First-principles data

Calculations on KBiRe2O6 [Pmn21] with the RPA on the spins' coupling (on r²SCAN+U's orbitals) yield an E_AFM − EFM (RPA) of -459 meV per magnetic atom.

With DFT-PBEsol, we obtain for cubic MgTe [Pm-3n] (compare: structure) a volume calculated with the PBEsol functional of 41.48 Å³ per atom and a formation energy calculated with the PBEsol functional of -0.726 eV/atom. In experiments on MgTe (P63mc), the volume is 33.00 Å³/atom (diffraction) and the formation enthalpy is -1.08 eV/atom (powder, tabulated experimental enthalpy).

Calculations on spinel Cu2GeO4 [I41/amd] with r²SCAN+U yield a ΔHf of -1.27 eV/atom.

Calculations on monoclinic Li2MgCdHfO5 [Cm] with DFT-HSE06 yield a calculated minimum direct band gap of 4.95 eV and a bandgap calculated with spin–orbit coupling (SOC) of 4.94 eV.

Calculations on monoclinic CuMgAlTe3 [P21/c] with r²SCAN+rVV10 yield a volume of 26.7 Å³ per atom.

Calculations on tetragonal Ti3Co5B2 [P4/mbm] with DFT-r2SCAN yield a calculated band gap of 0.00 eV.

With DFT-r2SCAN, we obtain for HfNbNi2 [R3m] a density of 11.03 g/cc, a formation energy with respect to competing phases of 71 meV/atom, an atomisation energy per atom of 5.83 eV/atom and a Fermi-level density of states of 0.83 per eV per atom.

Calculations on PrCu3ScTc3O12 [P2/c] with r²SCAN+U+rVV10 yield a volume of 10.8 Å³ per atom.

Calculations on BaBe2N2 [I4/mcm] with diffusion Monte Carlo on cohesion (with LDA's fixed nodes, against r²SCAN) yield a diffusion Monte Carlo correction to the cohesive energy of -0.23 eV/atom.

Calculations on monoclinic CaMg3Nb5 [P21/m] with DFT-r2SCAN yield a ΔHf of 0.02 eV/atom.

With DFT-r2SCAN, we obtain for monoclinic FeSi [P21/c] a largest atom-resolved magnetic moment of 1.49 Bohr magnetons, a saturation magnetization of 0.00 T, a magnitude of the spin polarisation of the Fermi-level density of states of 0.00 % and a magnetic energy difference ΔE = E_other − EFM (lowest-energy other order) of -26 meV per magnetic atom. When FeSi (phase not stated) is measured, the saturation moment per atom is 0.1 μB (5 K, disordered alloy, per Fe atom, magnetisation measurements).

Calculations on tetragonal Zn2GeS4 (112) [I-4] with DFT-r2SCAN yield an E_surf of 0.57 J m⁻².

Calculations on orthorhombic Zn2SnTe4 (110) [Pmn21] with r²SCAN+rVV10 yield a VBM depth below vacuum of 5.41 eV.

With DFT-r2SCAN, we obtain for monoclinic BaAuInO4 [C2/c] a calculated band gap of 2.14 eV.

With DFT-r2SCAN, we obtain for cubic Co4Ni8Zn3Ga [Pm-3m] a volume of 11.3 Å³ per atom.

Calculations on rhombohedral Zr2AgB3 [R-3m] with a search for other structures (r²SCAN, from learned potentials' guesses) yield an energy of the lowest competing structure found in a search relative to this crystal of 248 meV/atom.

Calculations on triclinic CuFe2GeC2O4F12 [P-1] with DFT-HSE06 yield a calculated minimum direct band gap of 4.39 eV.

Calculations on trigonal MnFe6In3GaTiO18 [P3] with r²SCAN+U yield a bulk modulus B of 195 GPa.

With r²SCAN+rVV10, we obtain for monoclinic Au2P7 [C2/m] (no spin) a ΔHf of -0.08 eV/atom.

With DFT-r2SCAN, we obtain for tetragonal BaTi2As2 [I4/mmm] (remark: the magnetic order is undecided) a magnetic moment of 0.00 μB per atom.

Calculations on orthorhombic FeCoSi [Pnma] with DFT-r2SCAN yield a magnetic moment of 1.14 μB per atom.

With r²SCAN+rVV10, we obtain for rock salt SnTe (100) [Fm-3m] a VBM depth below vacuum of 4.15 eV.

With DFT-r2SCAN, we obtain for trigonal La2MoO6 (11-22) [P-3m1] (remark: perhaps lowered by a distortion) an E_surf of 0.64 J m⁻².

With GW (G0W0 from r²SCAN), we obtain for monoclinic AlO(NO3) [P21] (start: r²SCAN) a calculated band gap of 7.71 eV.